Computed values

| compound | symmetry | case | theory | theoretical minimum vertical band gap [eV] | expt. |
|---|---|---|---|---|---|
| alpha-Ga2O3 | - | (10-11) surface plane, 8.3 Å thin film | PBEsol | 1.972 | bulk Ga2O3 (corundum, R-3c): smallest direct gap = 5.32 eV |
| zinc-blende SiC | - | (110) surface plane, H-terminated 7.7 Å slab | PBE | 2.426 | bulk SiC (cubic, F-43m): smallest direct gap = 6.0 eV (300 K) |
| tetragonal HfO2 | - | (100) surface plane, 5.4 Å thin film | r2SCAN | 3.128 | bulk HfO2 (monoclinic, P21/c): smallest direct gap = 5.61 eV (powder, 300 K, diffuse reflectance) |
| Na2HgO2 | - | (110) film, about 7 Å thick, with Ca for the outermost Hg | PBE | 0.741 | - |
| Sb2Te3 | Pnma, No. 62 | - | PBE+D4 | 0.377 | - |
| CdO | F-43m, No. 216 | (110) surface plane, 9.1 Å thin film | HSE06 | 1.611 | bulk CdO (Fm-3m): smallest direct gap = 2.28 eV (100 K, thermoreflectance) |
| ZrTiO4 | P2/c, No. 13 | (001) surface plane, 5.1 Å thin film | PBE+U | 3.146 | bulk ZrTiO4 (alloy, Pbcn): band gap = 3.65 eV (diffuse reflectance at room temperature) |
| chalcopyrite CuGaSe2 | I-42d, No. 122 | - | MS2 | 0.378 | band gap = 1.7 eV (chalcopyrite, 298 K) |